SrCr2O7 [P21/c, #14], NSP calculation by DFT-r2SCAN → volume 19 Å3/atom; vs expt.: SrCr2O7 (P42/nmc): volume = 14.85 Å³/atom (diffraction)
Sb2TeS5 [Cmcm, #63] by DFT-r2SCAN → energy of the first peak relative to the first inflection point 1.5 eV
MoTc2Si [P4/mmm, #123] by DFT-PBEsol → incompressibility 281 GPa
Sr2MgNiMn4O12 [C2/m, #12] by DFT-r2SCAN → crystallographic density Dx 4.40 g/cc, ΔE vs. competing phases 6 meV per atom, cohesion energy 5.19 eV atom⁻¹
BeSiN2 [P-4m2, #115] by an optimally tuned hybrid → theoretical VBM–CBM gap 5.5 eV
ilmenite-type TiSnO3 [R-3] by r²SCANh (remark: without LO-TO splitting) → highest Γ-point phonon frequency 721 cm^-1; vs expt.: highest zone-centre phonon = 706 cm⁻¹ (powder, 300 K, Raman)
α-Pt2Si by DFT-r2SCAN → root-mean-square Fermi speed ⟨v_F²⟩^(1/2) 11.65 10⁵ m/s
Ho5Fe18CoAs12 [P-62m, #189] by DFT-r2SCAN → heat of formation -0.5 eV atom⁻¹